Task: estimate the r2SCAN result for ordered Ta$_{0.5}$Nb$_{0.5}$Si (R$\bar{3}$m, rhombohedral).
Answer: near-Fermi-level density of states (DOS, window half-width ≈ 0.2 eV) 0.578 states/eV per atom and ⟨v$_F$⟩ 5.234 10⁵ m/s

Task: estimate the PBEsol result for SnSi$_3$CGe$_3$ (Amm2, orthorhombic).
Answer: near-Fermi-level density of states (DOS, window half-width ≈ 0.2 eV) 0.243 states/eV per atom

Task: estimate the PBEsol result for Mo$_2$CoNiSi$_2$ (R$\bar{3}$m, rhombohedral).
Answer: near-Fermi-level density of states (DOS, window half-width ≈ 0.2 eV) 0.906 states/eV per atom, spin polarization near E$_F$ 18.94 % and maximum spin magnetic moment on a single atom 1.002 μB

Task: estimate the r2SCAN result for cubic trivanadium silicide (biaxially strained by +1.5% in the (001) plane) (remark: doubtful: the average over energy may be far from the value at the Fermi level itself, and can even change the other way).
Answer: near-Fermi-level density of states (DOS, window half-width ≈ 0.2 eV) 1.263 states/eV per atom

Task: estimate the LDA result for hexagonal close-packed elemental ruthenium (under 6 GPa).
Answer: near-Fermi-level density of states (DOS, window half-width ≈ 0.2 eV) 0.745 states/eV per atom and ⟨v$_F$⟩ 7.188 10⁵ m/s

Task: estimate the r2SCAN result for Co$_2$Au (P6$_3$/mmc, hexagonal) (under 6 GPa).
Answer: near-Fermi-level density of states (DOS, window half-width ≈ 0.2 eV) 0.796 states/eV per atom, spin polarization near E$_F$ -69.69 % and maximum spin magnetic moment on a single atom 2.038 μB

Task: estimate the PBE result for D022 NbPd$_3$.
Answer: near-Fermi-level density of states (DOS, window half-width ≈ 0.2 eV) 0.493 states/eV per atom, ⟨v$_F$⟩ 4.414 10⁵ m/s, direction-averaged Drude plasma frequency 4.378 eV, intraband plasma frequency ω$_p$ (E ∥ ab) 4.756 eV, ħω_p,c 3.499 eV and product of resistivity and electron mean free path, averaged over directions 13.33 10⁻¹⁶ Ω m²

Task: estimate the r2SCAN result for MnFeCo$_3$Ni$_3$ (P$\bar{4}$m2, tetragonal) (biaxially strained by -3% in the (001) plane) (remark: doubtful: two programs disagree under PBEsol).
Answer: near-Fermi-level density of states (DOS, window half-width ≈ 0.2 eV) 0.555 states/eV per atom and spin polarization near E$_F$ -43.80 %

Task: estimate the PBE result for Ag$_3$Cu$_2$NiSn$_2$ (Pmm2, orthorhombic) (biaxially strained by -1.5% in the (010) plane).
Answer: near-Fermi-level density of states (DOS, window half-width ≈ 0.2 eV) 0.348 states/eV per atom

Task: estimate the r2SCAN result for Pt$_5$PdGe$_2$Si (Amm2, orthorhombic).
Answer: near-Fermi-level density of states (DOS, window half-width ≈ 0.2 eV) 0.213 states/eV per atom

Q: What does rSCAN give for Ru$_2$CoAgAl$_4$ (R$\bar{3}$m, rhombohedral)?
A: The near-Fermi-level density of states (DOS, window half-width ≈ 0.2 eV) is 0.392 states/eV per atom.

Q: What does PBE+D3(BJ) give for TaWS$_2$Se$_2$ (P$\bar{6}$m2, hexagonal) (biaxially strained by +3% in the (0001) plane)?
A: The near-Fermi-level density of states (DOS, window half-width ≈ 0.2 eV) is 0.457 states/eV per atom, the E$_{strain}$ is 25.31 meV per atom and the average in-plane stress (tensile positive) is 6.654 GPa.

Task: estimate the LDA result for PtTe2 (P-3m1) (at 4.5 GPa).
Answer: near-Fermi-level density of states (DOS, window half-width ≈ 0.2 eV) 0.408 states/eV per atom, direction-averaged Drude plasma frequency 5.515 eV, intraband plasma frequency ω$_p$ (E ∥ ab) 5.760 eV, ħω_p,c 4.990 eV, product of resistivity and electron mean free path, averaged over directions 14.15 10⁻¹⁶ Ω m² and in-plane ρλ product 13.45 10⁻¹⁶ Ω m²
As measured, PtTe2 (P-3m1) at ambient pressure has a plasma energy of 3.43 eV (in the basal plane, 10 K, Drude-Lorentz fit to infrared conductivity).

Q: What does PBEsol give for IrPdNi₂Si₄ (Pm, no. 6)?
A: The near-Fermi-level density of states (DOS, window half-width ≈ 0.2 eV) is 0.243 states/eV per atom.

Q: What does PBEsol give for WMo (Cmmm)?
A: The near-Fermi-level density of states (DOS, window half-width ≈ 0.2 eV) is 0.546 states/eV per atom and the ⟨v$_F$⟩ is 7.560 10⁵ m/s.

Task: estimate the r2SCAN result for La$_2$AuZn (P4/mmm, tetragonal) ((001) biaxial strain, ε$_∥$ = +2.4%, ε$_⊥$ = 0).
Answer: near-Fermi-level density of states (DOS, window half-width ≈ 0.2 eV) 0.837 states/eV per atom